Compound	Space group	System	Functional	Remark	Result	experiment
TiO2-II	Pbcn	+5.4% shear strain between [001] and [100]	DFT-HSE06	-	calculated VBM–CBM gap 4.1 eV	TiO2 (Pbcn): optical gap 3.18 eV (nanostructure, roughly, taken as an indirect gap, at an unstated temperature, by EELS and diffuse reflectance, on a nanocrystalline powder)
Cd2Pb4S3Se3	C2/m, monoclinic	-	DFT-r2SCAN	-	directionally averaged hole effective mass (harmonic mean) 0.223 mₑ	-
In2RbKAs2O	Cm, monoclinic	-	MS2	doubtful: it includes the strain energy of another functional's geometry	enthalpy of formation -0.8 eV atom⁻¹	-
Ga2Ge2TeS	P2/m, monoclinic	-	DFT-HSE06	doubtful: it includes the strain energy of another functional's geometry	mixing energy relative to GaGeTe and GaGeS in the R-3m structure -3.124 meV/atom	-
AlGa2PSb2	P3m1, trigonal	-	DFT-r2SCAN	-	a-axis lattice constant 4.192 Å; lattice parameter c 10.30 Å; crystallographic density Dx 4.670 g/cm³; ⟨dNN⟩ 2.510 Å; minimum first-shell coordination distance d_min of Ga 2.359 Å; d_max from Ga to its first coordination shell 2.656 Å	-
Al3GaSc2P6	P31m, trigonal	-	DFT-PBEsol	-	static εr 13	-
Y2MgTe4	R-3m, rhombohedral	-	DFT (LDA)	-	Hill-averaged shear modulus GH 21.93 GPa; E_Hill 54.95 GPa; elastic stiffness coefficient c11 77.70 GPa; elastic stiffness coefficient c12 21.60 GPa; elastic stiffness coefficient c13 19.56 GPa	-
Al2RhRu2Ti	Cmmm, orthorhombic	-1.2% strain applied along the [010] axis	MACE-MPA-0 (machine-learned potential)	-	energy difference ΔE with respect to the unstrained lattice 1.926 meV/atom; uniaxial normal stress (compression negative) -3.693 GPa	-